DFT results

We ran PBE+D3(BJ) on B2 MgAg (space group Pm-3m) and found that its average DOS within approximately ±0.2 eV of the Fermi level is 0.264 states/eV per atom and its average vF is 13.53 10⁵ m/s.
We ran MACE-MPA-0 (machine-learned potential) on MoV3Ti2N6 (space group P3m1) (at 15 GPa) and found that its V/N is 8.8 A^3/atom.
When Cu2PtCo (space group Pmmm) (on the lattice of CoPtNi2) is calculated with WC, the average DOS within approximately ±0.2 eV of the Fermi level is 1.082 states/eV per atom, the average vF is 2.650 10⁵ m/s, the spin polarization ratio near the Fermi energy is -68.85 % and the largest atomic spin magnetic moment is 1.698 μ_B.
We ran r2SCAN on MgZnSc4O8 (space group F-43m) and found that its calculated Eg is 4.25 eV.
When ScAlO3 (space group I4/mcm) (at 4 GPa) is calculated with WC (remark: doubtful), the directionally averaged hole effective mass (harmonic mean) is 1.084 mₑ.
When Mo2S3Se (space group R3m) (-2% biaxial strain in the (0001) plane) is calculated with GFN1-xTB (tight binding) (remark: doubtful: it relaxed to a cell whose proportions differ from the given one's by over 8%), the strain energy is 8.466 meV/atom and the ⟨σ∥⟩ (tension positive) is -3.858 GPa.
When In3Te2S (space group P-3m1) (+1.5% biaxial strain in the (0001) plane) is calculated with r2SCAN, the unit-cell parameter a is 4.349 Å, the lattice parameter c is 10.23 Å, the mass per unit volume is 6.259 g/cm³, the average nearest-neighbor distance is 2.982 Å, the shortest S–X distance (X in the first shell) is 2.901 Å and the maximum first-shell bond length around sulfur is 2.901 Å.
When SnHfS2Se2 (space group P3m1) is calculated with GW (G0W0@LDA), the calculated Eg is 0.52 eV.
When SC16 GaAs (space group Pa-3) is calculated with r2SCAN, the calculated Eg is 0.00 eV. In the lab, GaAs (phase not stated) shows a band gap of 1.42 eV (298 K, direct, intrinsic).
When HfBa4O6 (space group R-3c) (+1% biaxial strain in the (0001) plane, other dimensions held) is calculated with PBE, the average nearest-neighbor distance is 2.376 Å, the shortest O–X distance (X in the first shell) is 2.137 Å and the maximum first-shell bond length around oxygen is 2.137 Å.
When NiAg5F8 (space group R-3m) is calculated with PBE+U, the calculated lowest unoccupied minus highest occupied band energy on the Brillouin-zone sampling grid (can exceed the band gap, 0 if smaller than 0.1 eV) is 0.00 eV.
When cubic ZnSe is calculated with PBE+D3, the V/N is 22.9 A^3/atom. Experimentally, it has a volume of 22.55 Å³/atom (diffraction).
When AuNi2 (space group Immm) is calculated with r2SCAN+rVV10 (remark: doubtful: it includes the strain energy of another functional's geometry), the enthalpy of formation is 0.12 eV per atom.
When Fe2Pt (space group P-3m1) is calculated with EAM (force field), the V/N is 12.3 A^3/atom.
When Ag (space group Fm-3m) is calculated with PBE, the average DOS within approximately ±0.2 eV of the Fermi level is 0.271 states/eV per atom, the average vF is 14.12 10⁵ m/s, the GH is 28.46 GPa, the VRH-averaged elastic modulus E is 77.47 GPa, the elastic stiffness constant C11 is 112.8 GPa and the elastic stiffness constant C12 is 82.67 GPa. Experimentally, it has a shear modulus of 30.3 GPa (293 K, isotropic aggregate), a Young's modulus of 75.8 GPa (fcc, average), a C11 of 120 GPa (fcc, single crystal, 298 K) and a C12 of 93.4 GPa (fcc, 298 K).
We ran PBEsol on Ta2CdZnO7 (space group Imma) and found that its directionally averaged hole effective mass (harmonic mean) is 1.270 mₑ.
We ran PBE on GeSn2N4 (space group Pm) and found that its Sn-site bond length averaged over the 4 nearest neighbours is 2.050 Å.
When Zn2HgS3 (space group P3m1) is calculated with LDA, the effective mass of electrons is 0.09 mₑ.
We ran MACE-MPA-0 (machine-learned potential) on Pt6FeCo (space group I4/mmm) and found that its V/N is 14.8 A^3/atom.
We ran PBE on MoMnGe2 (space group P21) (-1% biaxial strain in the (001) plane) and found that its magnetization M is 0.62 μB per atom.
When fluorite-type CoSi2 (space group Fm-3m) (+0.8% biaxial strain in the (001) plane) is calculated with PET-MAD-S 1.6 (machine-learned potential), the V/N is 12.5 A^3/atom. Experimentally, unstrained CoSi2 (Fm-3m) has a volume of 12.87 Å³/atom (diffraction).
When beta-GeTe is calculated with HSE06 (remark: doubtful: the step to a band edge, which was taken from another method's bands, may not hold here), the calculated smallest direct gap is 0.508 eV.
When ZnHgSe2 (space group P3m1) (P3m1 order with 25% unlike pairs) is calculated with Stillinger-Weber (force field), the V/N is 25.3 A^3/atom.
We ran PBE+D3(BJ) on MoW3S2Se6 (space group P3m1) (+2.4% uniaxial strain along [11-20], other dimensions held) and found that its calculated Eg is 0.61 eV.
When Ti3CaBa2O9 (space group P-3m1) is calculated with HSE06, the calculated Eg is 3.26 eV.
We ran PBE on LaSc3 (space group Fm-3m) (remark: without LO-TO splitting) and found that its highest optical phonon frequency at Γ is 180 cm⁻¹.
We ran PBEsol on TaSbO5 (space group Amm2) and found that its V/N is 13.8 A^3/atom.
We ran MACE-MPA-0 (machine-learned potential) on BAlN2 (space group P3m1) and found that its enthalpy of formation is -0.97 eV per atom.
We ran PBE+D3(BJ) on SnGeSiN4 (space group Pm) and found that its calculated smallest direct gap is 1.569 eV.
When FeBi2ScO6 (space group R3) (+2.25% shear strain between [11-20] and [0001]) is calculated with PBEsol (remark: not the ground state), the average nearest-neighbor distance is 2.051 Å, the shortest Bi–X distance (X in the first shell) is 2.266 Å and the maximum first-shell bond length around bismuth is 2.524 Å.
When ZrHfAl4C5 (space group R3m) is calculated with MACE-MPA-0 (machine-learned potential) (remark: without LO-TO splitting), the highest optical phonon frequency at Γ is 698 cm⁻¹.
When SnSi2O6 (space group C222) is calculated with rigid-ion Morse (force field), the V/N is 16.8 A^3/atom.